Computed values

Measurements on Se (P3121) find a C33 of 74.1 GPa, a C44 of 14.9 GPa (hexagonal, single crystal, 300 K), a Poisson's ratio of 0.27, a longitudinal speed of sound of 3350 m/s, or 3.35 km/s (293 K) and a Debye temperature of 150 K (hexagonal, determined at low temperature). Measurements on Se (amorphous) find a transverse speed of sound of 0.96 km/s (290 K).
Task: estimate the DFT-LDA result for trigonal Se (P3121) (remark: doubtful: it relaxed to a cell whose proportions differ from the given one's by over 8%).
Answer: elastic constant C33 117.9 GPa, elastic constant C44 47.75 GPa, Poisson's ratio (Hill average) 0.235, longitudinal speed of sound in a polycrystal 3.578 km/s, transverse speed of sound in a polycrystal 2.106 km/s and elastic Debye temperature 244.2 K

Task: estimate the DFT (PBEsol) result for tetragonal SrTi2SnO6 (P4/mmm, No. 123).
Answer: elastic constant C33 333.5 GPa and elastic constant C44 100.4 GPa

Task: estimate the rev-vdW-DF2 result for hexagonal BN (P-6m2, No. 187).
Answer: elastic constant C33 36.20 GPa and elastic constant C44 6.19 GPa

Q: What does DFT-LDA give for trigonal H2CdO2 (P-3m1, No. 164)?
A: The elastic constant C33 is 77.60 GPa and the elastic constant C44 is 21.51 GPa.

Q: What does DFT (PBE) give for Ba2TiTaO6 (P4/mmm)?
A: The elastic constant C33 is 308.2 GPa and the elastic constant C44 is 105.1 GPa.

Task: estimate the PBE+D3(BJ) result for CdI2-type MgI2 (P-3m1, No. 164).
Answer: elastic constant C33 22.21 GPa, elastic constant C44 5.88 GPa and Poisson's ratio (Hill average) 0.250

Task: estimate the DFT (PBEsol) result for tetragonal Ba2TiO4 (I4/mmm, No. 139) (on the lattice of Ba2HfO4).
Answer: elastic constant C33 97.12 GPa and elastic constant C44 43.85 GPa

Task: estimate the DFT (PBE) result for hexagonal Na2Te (P63/mmc, No. 194) (at 0.5 GPa).
Answer: elastic constant C33 28.04 GPa, elastic constant C44 11.30 GPa, Poisson's ratio (Hill average) 0.354, longitudinal speed of sound in a polycrystal 3.094 km/s, transverse speed of sound in a polycrystal 1.471 km/s and elastic Debye temperature 162.8 K

Q: What does DFT (PBEsol) give for 3R-CuInO2?
A: The elastic constant C33 is 337.9 GPa, the elastic constant C44 is 17.99 GPa, the Poisson's ratio (Hill average) is 0.374, the longitudinal speed of sound in a polycrystal is 5.362 km/s, the transverse speed of sound in a polycrystal is 2.406 km/s and the elastic Debye temperature is 338.1 K.

When BeO (P63mc) is measured, the C33 is 494 GPa (bromellite, 298 K) and the C44 is 153 GPa (bromellite, 298 K).
Task: estimate the DFT (PBE) result for wurtzite BeO (P63mc).
Answer: elastic constant C33 461.9 GPa and elastic constant C44 136.9 GPa

Task: estimate the GFN1-xTB (tight binding) result for trigonal SnSi5C3Ge3 (P3m1, No. 156).
Answer: elastic constant C33 215.9 GPa and elastic constant C44 27.41 GPa

Q: What does vdW-DF-cx give for tetragonal Ga2AlSb3 (I-4m2, No. 119)?
A: The elastic constant C33 is 77.72 GPa, the elastic constant C44 is 36.81 GPa, the Poisson's ratio (Hill average) is 0.260, the Vickers hardness (empirical estimate) is 4.405 GPa, the longitudinal speed of sound in a polycrystal is 4.262 km/s and the transverse speed of sound in a polycrystal is 2.426 km/s.

Q: What does optB88-vdW give for hexagonal AlN (P-6m2, No. 187)?
A: The elastic constant C33 is 34.06 GPa and the elastic constant C44 is 31.47 GPa.

Task: estimate the GFN1-xTB (tight binding) result for tetragonal VSi5C6 (P-4m2, No. 115).
Answer: elastic constant C33 249.7 GPa and elastic constant C44 103.0 GPa

Task: estimate the DFT (PBEsol) result for NaSnP (P63mc).
Answer: elastic constant C33 44.29 GPa, elastic constant C44 13.28 GPa, Poisson's ratio (Hill average) 0.246, longitudinal speed of sound in a polycrystal 3.994 km/s, transverse speed of sound in a polycrystal 2.317 km/s and elastic Debye temperature 261.4 K

Q: What does GFN1-xTB (tight binding) give for 2H-WS2 (P63/mmc) (remark: doubtful: it relaxed to a cell whose proportions differ from the given one's by over 8%)?
A: The elastic constant C33 is 81.85 GPa, the elastic constant C44 is 12.39 GPa and the Poisson's ratio (Hill average) is 0.256.

Task: estimate the DFT (PBE) result for MoOSe (P4/nmm).
Answer: elastic constant C33 14.31 GPa, elastic constant C44 0.32 GPa and Poisson's ratio (Hill average) 0.342

Q: What does DFT (PBEsol) give for tetragonal ordered Sn0.5Ge0.5O2 (P-421m, No. 113)?
A: The elastic constant C33 is 466.1 GPa, the elastic constant C44 is 105.1 GPa, the Poisson's ratio (Hill average) is 0.281, the longitudinal speed of sound in a polycrystal is 7.253 km/s, the transverse speed of sound in a polycrystal is 4.001 km/s and the elastic Debye temperature is 601.2 K.

Task: estimate the r2SCAN+D4 result for CdCl2-type MgCl2.
Answer: elastic constant C33 21.46 GPa, elastic constant C44 4.97 GPa and Poisson's ratio (Hill average) 0.252

Q: What does DFT (PBE) give for Li2TaNbO6 (P4/m)?
A: The elastic constant C33 is 468.6 GPa and the elastic constant C44 is 67.03 GPa.

Q: What does GFN1-xTB (tight binding) give for CSi11 (R3)?
A: The elastic constant C33 is 195.3 GPa and the elastic constant C44 is 39.72 GPa.

Q: What does DFT (PBEsol) give for trigonal ordered Si0.5Ge0.5 (P3m1, No. 156)?
A: The elastic constant C33 is 190.0 GPa, the elastic constant C44 is 44.46 GPa, the Poisson's ratio (Hill average) is 0.218, the Vickers hardness (empirical estimate) is 8.570 GPa, the longitudinal speed of sound in a polycrystal is 6.321 km/s and the transverse speed of sound in a polycrystal is 3.796 km/s.

Task: estimate the DFT (PBEsol) result for rhombohedral GeS (R3m, No. 160).
Answer: elastic constant C33 60.49 GPa, elastic constant C44 54.60 GPa, Poisson's ratio (Hill average) 0.205, longitudinal speed of sound in a polycrystal 4.856 km/s, transverse speed of sound in a polycrystal 2.957 km/s and elastic Debye temperature 362.2 K

Experimentally, MgSiN2 (Pna21) has a Poisson's ratio of 0.237 (ceramic), a longitudinal speed of sound of 10.33 km/s (polycrystal), a transverse speed of sound of 5.99 km/s (polycrystal) and a Debye temperature of 900 K (polycrystal, from elastic constants).
Q: What does DFT (PBE) give for trigonal MgSiN2 (P3m1, No. 156)?
A: The elastic constant C33 is 313.4 GPa, the elastic constant C44 is 59.82 GPa, the Poisson's ratio (Hill average) is 0.268, the longitudinal speed of sound in a polycrystal is 9.281 km/s, the transverse speed of sound in a polycrystal is 5.223 km/s and the elastic Debye temperature is 775.9 K.

Q: What does GFN1-xTB (tight binding) give for hexagonal TaW2MoS8 (P-6m2, No. 187)?
A: The elastic constant C33 is 88.80 GPa and the elastic constant C44 is 7.89 GPa.

Measurements on GeO2 (P3221) find a C33 of 118.8 GPa (single crystal, Brillouin scattering), a C44 of 37 GPa (single crystal, Brillouin scattering), a longitudinal speed of sound of 4.1 km/s (α-quartz, polycrystal) and a transverse speed of sound of 2.55 km/s (α-quartz, polycrystal). Measurements on GeO2 (amorphous) find a Debye temperature of 307 K (from elastic constants, sound velocities). Measurements on GeO2 (amorphous, vitreous) find a Poisson's ratio of 0.197 (298 K).
Task: estimate the DFT (PBE) result for α-quartz GeO2 (P3221, No. 154).
Answer: elastic constant C33 100.3 GPa, elastic constant C44 32.19 GPa, Poisson's ratio (Hill average) 0.243, longitudinal speed of sound in a polycrystal 4.257 km/s, transverse speed of sound in a polycrystal 2.480 km/s and elastic Debye temperature 338.5 K

Q: What does DFT (PBEsol) give for tetragonal ordered Cs0.5Na0.5NbO3 (P4/mmm, No. 123)?
A: The elastic constant C33 is 386.3 GPa, the elastic constant C44 is 86.05 GPa, the Poisson's ratio (Hill average) is 0.256, the longitudinal speed of sound in a polycrystal is 7.689 km/s, the transverse speed of sound in a polycrystal is 4.406 km/s and the elastic Debye temperature is 619.6 K.